DFT results

With revPBE, we obtain for cubic CuMn3Zn4 [Im-3m] a net magnetization of 0.00 μ_B/atom.
With HSE06@PBE, we obtain for double perovskite Cs2AgInF6 [Fm-3m] (-1.5% uniaxial strain along [001]) a calculated minimum direct band gap of 3.977 eV.
Calculations on tetragonal F2LuN2V [P-4m2] with DFT-PBE yield a density of 6.933 g/cc, a cell parameter a of 3.527 Å, a unit-cell edge length c of 5.619 Å and a mean distance between the vanadium site and the 4 closest atoms of 1.951 Å.
Calculations on Ni3In2PBr [R3m] (+2% biaxial strain in the (0001) plane) with DFT (LDA) yield a cell volume per atom of 16.2 A^3/atom.
Calculations on triclinic As2S11Se3 [P-1] with PBE+D3 (remark: doubtful) yield a hole eff. mass (directional harmonic avg.) of 1.400 m_e.
Calculations on cubic O3SnSr [Pm-3m] ([111] axis strained uniaxially by +2%) with DFT-PBE yield an energy difference ΔE with respect to the unstrained lattice of 3.259 meV atom⁻¹ and a σ (uniaxial, tension positive) of 3.907 GPa.
Calculations on monoclinic IrNi2PtSi4 [Pm] with DFT-PBEsol yield a cell volume per atom of 13.3 A^3/atom.
Calculations on Ca2Sb2Te5 [P-3m1] with rev-vdW-DF2 (remark: doubtful: it includes the strain energy of another functional's geometry) yield a formation enthalpy of -0.79 eV/atom.
With DFT-PBE, we obtain for rhombohedral HgSSeZn [R3m] a formation enthalpy of -0.43 eV/atom.
With DFT-r2SCAN, we obtain for ZrVO4 [Pmc21] an average DOS within approximately ±0.4 eV of the Fermi level of 0.129 states/eV per atom, a spin polarisation in the vicinity of the Fermi level of 99.25 % and a maximum local spin moment of 0.778 μ_B.
With DFT-PBEsol, we obtain for zircon-type LuO4V [I41/amd] a calculated minimum direct band gap of 2.834 eV. As measured, it has a band gap of 3.87 eV (luminescence excitation spectra).
With DFT-PBE, we obtain for cubic MoP [Fm-3m] a cell volume per atom of 15.2 A^3/atom. Experiment gives MoP (P-6m2) a volume of 14.35 Å³/atom (diffraction).